Computed values

NaLiAl<sub>2</sub>S<sub>4</sub> (space group C222<sub>1</sub>) by MACE-MPA-0 (machine-learned potential) -> VRH shear modulus G 12.02 GPa, E<sub>Hill</sub> 32.56 GPa, Poisson's ratio (Voigt–Reuss–Hill average) 0.355, longitudinal sound speed in the polycrystalline material 5.204 km s⁻¹, polycrystalline shear wave velocity 2.469 km s⁻¹, elastic Debye temperature θ<sub>D</sub> 293.6 K
Ga2AlAs3 (space group Imm2) by DFT-LDA -> theoretical min. direct gap 0.664 eV
rutile stannic oxide (space group P4<sub>2</sub>/mnm), at 5 GPa by DFT (PBE) (remark: without LO-TO splitting) -> top zone-centre optical mode 740 cm-1; vs lab value: SnO2 (rutile (cassiterite), P42/mnm) at ambient pressure: highest zone-centre phonon 773 cm⁻¹ (Raman)
Ag<sub>3</sub>Sn<sub>4</sub> (space group I4/mmm), on the lattice of Ag3In4 by DFT-LDA -> density of states within about 0.2 eV of the Fermi energy 0.467 states/eV per atom
zirconium orthosilicate (space group P-4m2), on the lattice of ZrTiO4 by DFT (PBEsol) -> average nearest-neighbor distance 1.943 Å, avg. NN distance at the Si site (4 neighbors) 1.901 Å
Mg3CdO4 (space group Pm-3m), +1% biaxial strain in the (110) plane by DFT (PBEsol) -> ρ 4.810 g/cc, average nearest-neighbor distance 2.202 Å, shortest O–neighbor distance in the first coordination shell 2.202 Å, longest O bond length in the first coordination shell 2.220 Å, out-of-plane strain normal to (110) -0.635 %
Ru<sub>3</sub>Ni (space group P-6m2) by DFT (PBE) -> cell length a 2.697 Å, unit cell dimension c 8.380 Å, ρ 11.38 g/cc, average nearest-neighbor distance 2.604 Å, shortest Ni–neighbor distance in the first coordination shell 2.597 Å, longest Ni bond length in the first coordination shell 2.697 Å
titanium mononitride (space group Fm-3m), on the lattice of ScN by PBE+rVV10L -> theoretical band-gap energy 0.00 eV; vs lab value: unstrained TiN (rock-salt (B1), Fm-3m): band gap 0 eV (a metal, no gap)
lanthanum scandate (space group P3m1), at 8 GPa by r2SCAN meta-GGA -> electron effective mass 1.06 m_0
K<sub>2</sub>LaLuTe<sub>4</sub> (space group C2/m) by DFT (PBEsol) (remark: without LO-TO splitting) -> top zone-centre optical mode 148 cm-1
HfTi<sub>2</sub>IrSi<sub>4</sub> (space group Pm), +1.5% biaxial strain in the (001) plane by DFT (PBEsol) -> cell volume per atom 14.9 A^3/atom
RhCo (space group P3m1), -2.4% biaxial strain in the (0001) plane by rSCAN -> density of states within about 0.2 eV of the Fermi energy 1.135 states/eV per atom, ⟨v<sub>F</sub>⟩ 3.274 10⁵ m/s, spin polarization near E<sub>F</sub> -14.20 %, largest atomic spin magnetic moment 1.933 μB